With DFT (r2SCAN), we obtain for La3Pd4Ge4 [Immm] a shear modulus of 32 GPa and an elastic modulus (E) of 86 GPa.
Calculations on Cs2MgCrCl6 [C2/m] with r²SCAN+rVV10 yield a mass density of 3.36 g/cc, an energy relative to competing phases of 8 meV/atom and an E_coh per atom of 3.61 eV atom⁻¹.
With DFT (r2SCAN), we obtain for Ca2YCuS4 [Amm2] a net magnetization of 0.0 μ_B/atom.
Calculations on NaYPb [P63/mmc] with DFT (r2SCAN) yield a ΔE_f of -0.5 eV atom⁻¹.
With DFT (PBE), we obtain for beta-Tl3VO4 [Imm2] a net magnetization of 0.0 μ_B/atom.
With DFT (r2SCAN), we obtain for FeSi2 [P4/mmm] a mean atomic volume of 12 Å³/atom. Experimentally, it has a volume of 12.88 Å³/atom (diffraction).
Calculations on YbAg [Pnma] with DFT (r2SCAN) yield a ΔE_f of -0.3 eV atom⁻¹.
With optB86b-vdW, we obtain for InO(OH) [Pmn21] a ΔE_f of -1.5 eV atom⁻¹.
With r²SCAN+rVV10, we obtain for NaZnP [P4/nmm] a mass density of 3.60 g/cc, an energy relative to competing phases of 13 meV/atom and an E_coh per atom of 2.64 eV atom⁻¹.
With DFT (r2SCAN), we obtain for Sc2Zr3Ga3 [P63/mcm] (no spin) a ΔE_f of -0.6 eV atom⁻¹.
Calculations on CaO2 [Pa-3] (no spin) with DFT (PBE) yield a ΔE_f of -1.9 eV atom⁻¹. Experimentally, CaO2 (I4/mmm) has a formation enthalpy of -157.5 kcal/mol.
With r²SCAN+rVV10, we obtain for CsCd4As3 [P4/mmm] a mass density of 6.14 g/cc and an E_coh per atom of 2.27 eV atom⁻¹.
With DFT (r2SCAN), we obtain for CaCu5-type YFe5 [P6/mmm] a net magnetization of 2.0 μ_B/atom.
With DFT (PBE), we obtain for Sr3TaCuAs4 [C2] a mass density of 5.41 g/cc, an energy relative to competing phases of 30 meV/atom and an E_coh per atom of 4.00 eV atom⁻¹.
With hybrid DFT (HSE06), we obtain for Cs4I3Cl [P4/mmm] a calculated minimum vertical gap between the valence and conduction bands of 4.83 eV.
With hybrid DFT (HSE06), we obtain for KCuTe [P63/mmc] a ΔE_f of -0.8 eV atom⁻¹.